According to HSE06@PBE, SrI2 (strontium iodide) (Fm-3m, No. 225) ((001) biaxial strain, ε = +3%) has a calculated minimum direct band gap of 3.925 eV.

According to PBEsol, Pb2SSe (R-3m, No. 166) has a calculated minimum direct band gap of 0.354 eV. Experimentally, PbS0.5Se0.5 (alloy, Fm-3m) has a band gap of 0.33 eV (300 K).

According to GW (G₀W₀@PBE), Sb2S3 (antimony sulfide) (P-3m1, No. 164) has a calculated minimum direct band gap of 0.561 eV. In experiments on Sb2S3 (Pnma), the smallest direct gap is 1.72 eV (single crystal, optical absorption).

At the GFN1-xTB (tight binding) level, a sheet of PtS2 shows a calculated minimum direct band gap of 1.565 eV.

According to r²SCAN0, Sc2InAlN4 (Pmmm, No. 47) ((001) biaxial strain, ε = +0.75%) has a calculated minimum direct band gap of 3.047 eV.

According to r2SCAN, Ba3SrZr2O8 (Amm2, No. 38) (uniaxial [001] strain of +3%) has a calculated minimum direct band gap of 3.787 eV.

At the HSE06 level, Ba4Y2ScGaSe10 (Cm) shows a calculated minimum direct band gap of 2.009 eV.

At the HSE06 level, YScN2 (P3m1) (+3% uniaxial strain along [0001]) shows a calculated minimum direct band gap of 1.672 eV.

According to PBE0@PBE, B8N7As (Fmm2, No. 42) has a calculated minimum direct band gap of 3.650 eV.

At the PBEsol level, InAlSb2 (P3m1, No. 156) ((0001) biaxial strain, ε = -1.2%) shows a calculated minimum direct band gap of 0.171 eV.

According to PBE+D3(BJ), GaAl4P5 (Imm2) (+1% uniaxial strain along [010]) has a calculated minimum direct band gap of 1.584 eV.

According to PBE, an isolated sheet of InS (indium monosulfide) (fixed InSe cell) has a calculated minimum direct band gap of 1.066 eV.

According to HSE06+D3(BJ), TiSiC2 (Cm) (at 3 GPa) has a calculated minimum direct band gap of 1.695 eV.

At the HSE06 level, an isolated sheet of ScCl3 (scandium chloride) shows a calculated minimum direct band gap of 5.543 eV.

At the HSE06@PBE level, AgBiO2 (Pmc21) (-1% biaxial strain in the (001) plane) shows a calculated minimum direct band gap of 1.631 eV.

At the HSE06@PBE level, InGaS2 (R3m, No. 160) shows a calculated minimum direct band gap of 1.647 eV.

According to mBJ, 15R-silicon carbide ((0001) biaxial strain, ε = -1%) has a calculated minimum direct band gap of 4.236 eV. In the lab, unstrained SiC (cubic, F-43m) shows a smallest direct gap of 6.0 eV (300 K).

According to r2SCAN, ScGaO3 (P63/mmc) (-2.4% biaxial strain in the (11-20) plane) has a calculated minimum direct band gap of 3.921 eV.

According to B3LYP, Al2S3 (aluminium sulfide) (R-3, No. 148) (fixed Cr2S3 cell) has a calculated minimum direct band gap of 3.655 eV. In the lab, unstrained Al2S3 (P61) shows a band gap of 4.1 eV.

According to HSE06@PBE, Rb2TlBiCl6 (Fm-3m, No. 225) has a calculated minimum direct band gap of 2.375 eV.

According to PBEsol0, LaBiIn2O6 (P-3m1, No. 164) (biaxially strained by -2.4% in the (0001) plane, cell otherwise fixed) has a calculated minimum direct band gap of 4.444 eV.

According to HSE06, SnLa2TiO6 (R-3, No. 148) has a calculated minimum direct band gap of 2.107 eV.

According to GW (G₀W₀@PBE), BaTiO3 (Amm2) (+3% uniaxial strain along [010]) has a calculated minimum direct band gap of 4.458 eV. As measured, unstrained BaTiO3 (tetragonal, P4mm) has a smallest direct gap of 3.05 eV (single crystal, 298 K, from k^2 extrapolation, optical absorption edge).

At the r²SCAN0 level, Hf2TiS3Se3 (P3m1, No. 156) (biaxially strained by +2.4% in the (0001) plane, cell otherwise fixed) shows a calculated minimum direct band gap of 1.837 eV.